Computed values

NaCdGa2 (space group Fm-3m) by r²SCAN+D4 => average volume per atom 19.8 A^3/atom
Ge2BiSbTe5 (space group R3m), neutral Ge vacancy (site 2 of 2), 36-atom cell, from the pure elements by r²SCAN+rVV10 => E_form 0.40 eV
Ti3Mo3Al2C4 (space group P3m1) by r²SCAN (remark: doubtful: it includes the strain energy of another functional's geometry) => formation energy -0.51 eV/atom
MnZn (space group Pm-3m), (110) surface, 6.2 Å film by WC => electronic density of states near the Fermi level (within about 0.2 eV) 0.873 states/eV per atom, spin polarisation in the vicinity of the Fermi level -56.33 %, largest atomic spin magnetic moment 3.298 μ_B
Na2NBr (space group P-6m2), neutral He interstitial, 32-atom cell by AM05 => electronic density of states near the Fermi level (within about 0.4 eV) 0.314 states/eV per atom
corundum-type gallium oxide (0001) surface, film thickness 9.0 Å by GGA-PBEsol => E_vac − E_CBM 4.06 eV; vs observed: Ga2O3 (C2/m): electron affinity = 4 eV
ordered ZnSe0.5Te0.5 (space group P3m1), substitutional Cd impurity at the Zn site (next to 3 Se and 1 Te), on 1 of 18 sublattice sites by GGA-PBEsol => substitutional energy 0.04 eV
bcc iron (space group Im-3m) by r²SCAN+rVV10 => total magnetic moment per atom 2.59 μB per atom; vs observed: saturation moment per atom = 2.219 μB (bcc)
NiCuAl (100) surface (space group I4mm), film thickness 7.3 Å by GGA-PBEsol => workfunction 4.47 eV
ScCoRh (space group Imma) by PET-OMat-S (machine-learned potential) => average volume per atom 15.1 A^3/atom
SnGe2SeTe2 (space group P3m1) by HSE06@PBE => computed min. direct gap 0.804 eV
In2CO (11-20) surface (space group P3m1), film thickness 5.6 Å by GGA-PBE => electronic density of states near the Fermi level (within about 0.2 eV) 0.352 states/eV per atom
GeSi3 (space group P3m1), neutral Si vacancy (next to 4 Si), 72-atom cell, Si-rich by LDA (remark: doubtful: it includes the strain energy of another functional's geometry) => E_form 2.48 eV
zinc-blende gallium bismuthide (space group F-43m) by GGA-PBE => electronic density of states near the Fermi level (within about 0.4 eV) 0.128 states/eV per atom
Ti5VN6 (space group C2/m) by r²SCAN+rVV10 (remark: doubtful: it includes the strain energy of another functional's geometry) => formation energy -1.93 eV/atom
GeSb2SeTe3 (space group R3m), atomically thin sheet, 2 layers thick by rVV10 (remark: doubtful) => workfunction 4.22 eV
CdZnSeTe (space group R3m), Al substituting for Zn, 14.3% Al by GGA-PBE => computed ε(lowest unoccupied) − ε(highest occupied) 0.000 eV, computed maximum gap around the Fermi energy 0.246 eV
Ni2TlS2 (space group I4/mmm), (101) surface, 7.1 Å film by GGA-PBEsol => electronic density of states near the Fermi level (within about 0.2 eV) 0.941 states/eV per atom
α-quartz BeF2 (space group P3121), (0001) surface, 10.4 Å film by r²SCAN => computed min. direct gap 7.983 eV
β-silicon carbide by GFN1-xTB (tight binding) => average volume per atom 11.3 A^3/atom; vs observed: volume = 10.35 Å³/atom (diffraction)
CaPbF4 (space group P21/m), (010) surface, 7.5 Å film by GGA-PBEsol => mean nearest-neighbour distance 2.266 Å, film thickness measured between the outermost atomic centers 6.061 Å, shortest interatomic distance d_min 2.209 Å
PtPd, (101) film, about 14 Å thick ({111} on the underlying cubic axes), with Co for the outermost Pt by GGA-PBEsol => mean nearest-neighbour distance 2.641 Å, thickness between the outermost atoms 11.19 Å, minimum distance d_min from a substitution site to any atom in the rest of the slab 2.542 Å
cesium tin(IV) iodide double perovskite (111) surface, film thickness 13.9 Å by HSE06@PBE => E_vac − E_CBM 5.15 eV
WVO4 (space group P-6m2) by PBE+D3(BJ) => electronic density of states near the Fermi level (within about 0.4 eV) 0.257 states/eV per atom, spin polarisation in the vicinity of the Fermi level -31.70 %, largest atomic spin magnetic moment 0.414 μ_B
Nb4C3Si MAX phase by vdW-DF2 (remark: doubtful) => electronic density of states near the Fermi level (within about 0.4 eV) 0.409 states/eV per atom
CoPtGeSi (100) surface (space group Pmn21), film thickness 3.5 Å by GGA-PBE => workfunction 4.67 eV
MoSeTe (space group P63mc), sheet, 3 layers by HSE06@PBE (remark: doubtful: the step to a band edge, which was taken from another method's bands, may not hold here) => computed band gap Eg 0.63 eV
RbKBa6 (space group P-6m2) by GGA-PBEsol => formation energy 0.12 eV/atom
strontium hydride (SrH2) (space group Fm-3m) by r²SCAN => average volume per atom 16.8 A^3/atom; vs observed: SrH2 (Pnma): volume = 14.93 Å³/atom (293 K, diffraction)
AsP, film with its surfaces parallel to the (11-20) planes, ~9 Å thick, outermost As replaced by Sb by revPBE => workfunction 4.25 eV
CaCdZn2O4 (space group Amm2) by GGA-PBEsol => average volume per atom 14.8 A^3/atom
Sn3S2Se4 (space group P3m1), substitutional Sb impurity at the Se site (site 4 of 4), on 1 of 16 sublattice sites by PBE+D3 => computed ε(lowest unoccupied) − ε(highest occupied) 0.000 eV